Simulation summary

* Lu2NO (R-3m): DFT-PBEsol heat of formation -2.48 eV per atom
* B2Al4AsSb5 (P3m1), +6.75% shear strain between [0001] and [1-100]: M06-HF computed minimum direct band gap 4.734 eV
* InPO4 (C2221): SevenNet-0+D3(BJ) (machine-learned potential) bulk modulus B 15 GPa; vs experimental value: InPO4 (Cmcm): bulk modulus = 97 GPa (powder, synchrotron XRD in a diamond anvil cell)
* Pd2Pt (Cmcm), on the lattice of PtNi2: HSE03 N(E) within ~0.2 eV of EF 1.172 states/eV per atom